Crystal	Symmetry	Method	Modulus of elasticity in shear [GPa]	Elastic modulus [GPa]	experiment
BaHfN2	Pna21	r2SCAN meta-GGA	31	84	-
CoW3N6	Cm	r2SCAN meta-GGA	128	320	-
MoOsC	Pnnm	r2SCAN meta-GGA	235	582	-
LiZnN	Pnma	r2SCAN meta-GGA	81	200	-
SrZrN2	R-3m	r2SCAN meta-GGA	117	283	-
GdMg11AlSi11O36	Pm	r2SCAN meta-GGA	120	304	-
Y2ScTiGe2	Pccm	r2SCAN meta-GGA	57	139	-
Ba5Co5O13F	Cc	r²SCAN+U	45	117	-
Y4Mg3S9	I41/amd	r2SCAN meta-GGA	28	73	-
Ba21OSe6S8F12	P31m	r2SCAN meta-GGA	24	61	-
ScV3O9	C2/c	r2SCAN meta-GGA	24	58	-
Sr3SiO5	I4/mcm	r2SCAN meta-GGA	57	142	-
Pd3Te2	P21/m	r2SCAN meta-GGA	22	58	-
Cu2O	C2/m	r²SCAN+U+rVV10	4	12	Cu2O (Pn-3m): shear modulus = 10.3 GPa (single crystal, ultrasonic), Young's modulus = 30.1 GPa
TaNbC2	P4/nmm	GGA-PBEsol	226	552	-
Sc2CI2	P-3m1	r²SCAN+D4	24	60	-